Calculated properties

Crystal, Symmetry, Case, experimental value, Theory, Computed bandgap [eV]
AuPdSn, P4/nmm, -, -, r2SCAN+SOC, 0.00
Pb4Cd2Se5Te, P-3m1, -, -, DSH, 0.70
MgYAlSn₂, P3m1, -, -, vdW-DF3-opt1, 0.00
Ca₄N₂ClI, R3̄m, -, -, DFT-HSE06, 3.38
YSc₂Au₃, P4/mmm, -, -, DFT-r2SCAN, 0.00
layered perovskite Rb₂MgF₄, -, +1% [100] uniaxial strain, -, DFT-HSE06, 8.43
B₃AlP₂As₂, R3m, -, -, DFT (LDA), 0.00
Ba₂Li₃Al, Cm, -, -, DFT-HSE06, 0.00
tetragonal WO₃, P4/ncc, -1% biaxial strain parallel to (001), "unstrained WO3 (phase not stated): band gap 2.7 eV (indirect, approximate)", DFT-PBEsol, 1.14
Sr₃Lu₄O₉, R3, -, -, DFT-PBEsol, 3.23
GaAl3P2As2, Pmm2, at 3 GPa, -, TASK, 2.29
Sr₂PbSnO₆, P2₁/c, pressure: 12 GPa, -, HSE12, 3.36
CsKLi₂ZrTe₄, P2, -, -, DD-RSH-CAM, 3.11
ZrAl2Ga, I4/mmm, -, -, DFT-r2SCAN, 0.00
MgMoO4, Cmcm, -, "MgMoO4 (C2/m): band gap 4.97 eV (single crystal, optical absorption edge)", DD-r2SCANH, 6.90
Sc₂InAlN₄, P2/m, +3.6% [100] uniaxial strain, -, DD-RSH-CAM, 2.78
In₃GaSe₂S₂, R3m, pressure: 6 GPa, -, HSE06+D3(BJ), 1.50
NiPt₂Fe, P4/mmm, -, -, AM05, 0.00
BiTlF₆, R3̄, -1.2% biaxial strain parallel to (101̄0), -, PBE0, 4.44
Al₄AsSb₃, Pmm2, -, -, DFT-HSE06, 1.46
ZnTiO₃, P1̄, -1% biaxial strain parallel to (001), unstrained ZnTiO3 (R-3): band gap 3.1 eV, HSEsol, 4.90
β-Ga₂O₃, C2/m, -4.5% biaxial strain parallel to (001), unstrained Ga2O3 (C2/m): band gap 4.8 eV (approximate), MS-B86bl, 2.88
Ag2Te2Se, C2/m, +3.6% shear strain between [100] and [010], -, DFT-HSE06, 0.00
TiSn₅In₂O₂, I4/mmm, -, -, r2SCAN+D3(BJ), 0.00